First-principles data

r2SCAN+rVV10 gives Ag3FeCl6 in P21/c a density of 4.79 g/cm³, an energy above the convex hull of competing phases of 18 meV per atom and an E_coh per atom of 3.08 eV/atom.

PBEsol+U+V gives LiCo2Mn3O8 in C2/m (element: Mn) a mean U_LR of 7.29 eV, a mean linear-response V (metal–ligand) of 1.07 eV and a PBEsol+U+V d-orbital weight at the VBM of 27 %.

r2SCAN+rVV10 gives LiVO3 in R3 a calculated VBM–CBM gap of 2.46 eV. Experiment gives LiVO3 (C2/c) a band gap of 3.1 eV (powder, 295 K, diffuse reflectance).

r²SCAN predicts that HoTh2As3 in I4/mmm (remark: 4f moments left out) has a magnetization M of 0.00 Bohr magnetons per atom.